{"compound": "Pb3Se2Sn3Te4", "space_group": "C2/m", "method": "r2SCAN", "cell length a [Å]": 19.61, "unit-cell parameter b [Å]": 4.472, "c-axis length [Å]": 9.011, "density [g/cm3]": 7.127, "average nearest-neighbour interatomic distance [Å]": 3.083, "interaxial angle β in the conventional cell [°]": 103.9}
{"compound": "AuCaSbSr", "space_group": "F-43m", "method": "GW (G0W0@HSE06)", "calculated bandgap [eV]": 0.75}
{"compound": "AgAl7", "space_group": "Fm-3m", "method": "EAM (force field)", "wavenumber of the lowest-lying optical phonon at the Brillouin zone centre (negative if imaginary) [cm^-1]": 85.50}
{"compound": "BaGa2Te4", "space_group": "P4/nbm", "method": "N12", "ΔHf [eV per atom]": -0.76}
{"compound": "La6MoO12", "space_group": "R-3", "method": "r2SCAN", "remark": "without LO-TO splitting", "ω_max(Γ) [cm^-1]": 722}
{"compound": "AlAsPSc", "space_group": "R3m", "system": "(11-20) in-plane biaxial strain of +1%, no out-of-plane cell relaxation", "method": "r2SCAN", "average nearest-neighbour interatomic distance [Å]": 2.488, "minimum first-shell distance around P [Å]": 2.392, "largest P–ligand distance in the first coordination shell [Å]": 2.597}
{"compound": "CMo2N3Ta2", "space_group": "Pm", "method": "PBEsol+DMFT", "calculated bandgap [eV]": 0.00}
{"compound": "AlAuHf", "space_group": "F-43m", "method": "PBEsol", "B0 [GPa]": 136}
{"compound": "Co2Ir2Sb4Se3Te", "space_group": "P1", "method": "PET-OMat-S (machine-learned potential)", "polycrystalline shear modulus in the Voigt-Reuss-Hill approximation [GPa]": 66.07, "polycrystalline Young's modulus (Hill) [GPa]": 165.4, "maximum zone-centre vibrational frequency of the computational cell [cm^-1]": 260.5, "ΔE_mix vs. R3 Ir4Sb4TeSe3 and R3 Co4Sb4TeSe3 [meV atom⁻¹]": 4.770, "Poisson's ratio (Voigt–Reuss–Hill average)": 0.252, "longitudinal acoustic velocity (polycrystalline average) [km/s]": 4.608}
{"compound": "Hg2SeTe3Zn2", "space_group": "P3m1", "system": "-1.6% (10-10) biaxial strain", "method": "r2SCAN", "remark": "without LO-TO splitting", "ω_max(Γ) [cm^-1]": 191}
{"compound": "Hg5S2Se2Te", "space_group": "I-4m2", "method": "PET-OMat-S (machine-learned potential)", "B0 [GPa]": 42}
{"compound": "Hg5MgSSe5", "space_group": "Cm", "method": "PBEsol", "atomic volume [Å³/atom]": 25.8}
{"compound": "ordered HgSe0.75S0.25", "space_group": "P-43m", "method": "PBEsol", "calculated bandgap [eV]": 0.00}
{"compound": "BaSrCo3O5", "space_group": "Amm2", "method": "PBEsol", "average DOS within approximately ±0.2 eV of the Fermi level [states/eV per atom]": 0.656, "spin polarisation near the Fermi level [%]": -65.11, "polycrystalline shear modulus in the Voigt-Reuss-Hill approximation [GPa]": 55.47, "polycrystalline Young's modulus (Hill) [GPa]": 143.3, "Poisson's ratio (Voigt–Reuss–Hill average)": 0.292, "longitudinal acoustic velocity (polycrystalline average) [km/s]": 5.631}
{"compound": "Mg3SSe2", "space_group": "Immm", "system": "+1% (001) biaxial strain", "method": "PET-OMat-S (machine-learned potential)", "atomic volume [Å³/atom]": 20.2}
{"compound": "Au2NiPdSn8", "space_group": "I4/mmm", "method": "r2SCAN", "remark": "without LO-TO splitting", "ω_max(Γ) [cm^-1]": 155}
{"compound": "CrAu3", "space_group": "Pm-3m", "method": "AM05", "C12 [GPa]": 145.0, "C44 [GPa]": 39.80, "largest on-site spin moment [Bohr magnetons]": 3.665, "Poisson's ratio (Voigt–Reuss–Hill average)": 0.420, "longitudinal acoustic velocity (polycrystalline average) [km/s]": 3.416, "isotropic aggregate VS [km/s]": 1.270}
{"compound": "CuAgB2Se4", "space_group": "P-1", "method": "r2SCAN", "ΔHf [eV per atom]": -0.13}
{"compound": "As4B2Ga3Sb", "space_group": "Cm", "method": "r2SCAN", "calculated bandgap [eV]": 0.25}
{"compound": "AlAs2In3Sb2", "space_group": "P3m1", "system": "ε_[0001] = +1%, uniaxial", "method": "PET-OMAD-S (machine-learned potential)", "atomic volume [Å³/atom]": 30.0}
{"compound": "La2GaTe", "space_group": "Cmcm", "method": "PET-MAD-S 1.6 (machine-learned potential)", "B0 [GPa]": 50}
{"compound": "InS", "space_group": "Pnnm", "system": "-0.5% biaxial strain in the (100) plane", "method": "N12", "atomic volume [Å³/atom]": 24.6, "experiment": "unstrained InS (Pnnm): volume = 23.29 Å³/atom (diffraction)"}
{"compound": "O2S", "space_group": "P1", "system": "under 0.5 GPa pressure", "method": "PET-MAD-S 1.6+D3(BJ) (machine-learned potential)", "remark": "without LO-TO splitting", "ω_max(Γ) [cm^-1]": 1308, "experiment": "O2S (Aea2) at ambient pressure: highest zone-centre phonon = 1322 cm⁻¹ (infrared absorption)"}
{"compound": "3R-CuInO2", "system": "sheared by +3.6% between the [11-20] and [1-100] axes", "method": "PBEsol", "E_strained − E_unstrained [meV atom⁻¹]": 2.766, "shear stress τ [GPa]": 1.804}